Computed values

According to GGA-PBE, B-Nb2O5 (C2/c) has an a of 12.88 Å, a unit cell dimension b of 4.941 Å and a lattice parameter c of 5.636 Å. Measurements on it find a = 12.73 Å (crystal structure determination, on the paper's own axes).
According to GGA-PBE, a neutral Ta monovacancy (VTa) (site 1 of 2) in ZrTa2C3 (Pmmn) (24 atoms per supercell) has an average nearest-neighbor outward relaxation at the defect site of 0.083 Å and a maximum displacement of a host atom from its unrelaxed position of 0.105 Å.
At the LDA level, the (110) surface of W3Ge2Si4 (C2/m) (7.6 Å film) shows an electron work function of 4.54 eV.
At the GGA-PBEsol level, neutral Cu in an interstitial position (Cu_i) in ordered Sn0.2Si0.8C (Cm) (pure-element reservoirs, 30-atom supercell) shows a formation energy of 4.54 eV.
According to HSE, a 2D sheet of VCrP2Se8 (C2) (number of layers: 1) has a largest local magnetic moment (spin contribution) of 3.208 μB.
According to GGA-PBE, TiMoC (P3m1) (remark: doubtful: it includes the strain energy of another functional's geometry) has a formation energy per atom of -0.51 eV/atom.
At the MACE-MPA-0+D3(BJ) (machine-learned potential) level, a Bi atom occupying a Se lattice site (BiSe) in β-indium monoselenide (1 out of 16) shows a substitution energy E_sub of 1.66 eV.
According to r2SCAN+D3(BJ), a S atom occupying an I lattice site (SI) in AgO4I (I-42m) (1 out of 4) (remark: doubtful) has a net spin magnetic moment per cell of 0.999 μB and a largest local magnetic moment (spin contribution) of 0.147 μB.
According to GGA-PBEsol, Ti2CN (R-3m) has a DOS near EF (about ±0.4 eV) of 0.307 states/eV per atom.
According to LDA, a neutral Y-on-In antisite defect (YIn) in antiperovskite Y3InC (35 atoms per supercell) (remark: doubtful: the moment doesn't fit the electron count, so bands are partly filled on this k-mesh) has a net spin magnetic moment per cell of 3.206 μB and a largest local magnetic moment (spin contribution) of 0.962 μB.
According to GGA-PBE, a neutral Zn-on-Pt antisite defect (ZnPt) in Pt2ZnAg (P4/mmm) (32 atoms per supercell) has a DOS near EF (about ±0.4 eV) of 0.388 states/eV per atom.
At the HSE06@PBE level, the (11-20) facet of ordered In0.5Al0.5Sb (R3m) (9.0-Å-thick slab) shows a calculated Eg of 1.26 eV.
According to GGA-PBEsol, the (010) facet of NiCu5 (Cmmm) (5.3-Å-thick slab) has a mean distance to the closest neighbouring atom of 2.462 Å, a film thickness measured between the outermost atomic centers of 3.433 Å and a minimum distance between any two atoms of 2.462 Å.
At the HSE level, CuPt-ordered In0.5Ga0.5As (R3m) shows a calculated widest band gap in the vicinity of the Fermi level of 0.617 eV and a calculated E_LUMO − E_HOMO of 0.617 eV. As measured, In0.5Ga0.5As (alloy, F-43m) has a band gap of 0.72 eV (polycrystal, 300 K, direct, n = 5e16 to 2.5e18 cm-3, photoconductivity).
According to GGA-PBE, a Fe atom occupying a Co lattice site (FeCo) in B20 cobalt monogermanide (1 out of 16) has an a of 4.643 Å, a mean dopant-site bond length (CN = 13) of 2.660 Å and a relative change in volume per atom of 0.299 %.
According to PBE0@PBE, a 2D sheet of ordered Sn0.5Ge0.5Se (Pmc21) (number of layers: 1) has a calculated Eg of 2.18 eV.
At the GGA-PBE level, the (010) surface of Ti2N2O (Cmc21) (12.1 Å film) shows a surface formation energy of 1.31 J/m².
At the PET-MAD-S 1.6 (machine-learned potential) level, the (110) facet of SnSeS (Imma) (10.6-Å-thick slab) shows a surface formation energy of 0.35 J/m².
According to GGA-PBEsol, a Mg atom occupying a Zn lattice site (MgZn) (next to 3 S and 1 Se) in ordered ZnS0.5Se0.5 (R3m) (1 out of 14) has an a of 3.905 Å, a lattice parameter c of 19.13 Å, a mean dopant-site bond length (CN = 4) of 2.480 Å and a relative change in volume per atom of 1.245 %.
According to GGA-PBE, Y4Hf2TiSnO14 (C2/m) has a formation energy per atom of -3.28 eV/atom.
At the GGA-PBEsol level, a neutral Fe interstitial (Fe_i) in ilmenite TiFeO3 (40 atoms per supercell) shows a DOS near EF (about ±0.4 eV) of 0.386 states/eV per atom, a spin polarization P close to the Fermi level of -98.08 %, a net spin magnetic moment per cell of 34 μB and a largest local magnetic moment (spin contribution) of 3.218 μB.
At the HSE06@PBE level, MgZn2O3 (Imm2) shows a calculated Eg of 3.27 eV. In experiments on MgZn2O3 (alloy, P63mc), the band gap is 3.99 eV (film, optical transmission).
At the GGA-PBEsol level, a neutral Ge monovacancy (VGe) (site 2 of 3) in ordered Ge0.375Si0.625 (Cm) (32-atom cell, Ge-rich growth conditions) shows a formation energy of 3.33 eV.
At the LDA level, a neutral Si monovacancy (VSi) (site 1 of 2) in ordered Ge0.5Si2.5N4 (I-4) (28 atoms per supercell) shows a calculated widest band gap in the vicinity of the Fermi level of 3.236 eV and a calculated E_LUMO − E_HOMO of 0.000 eV.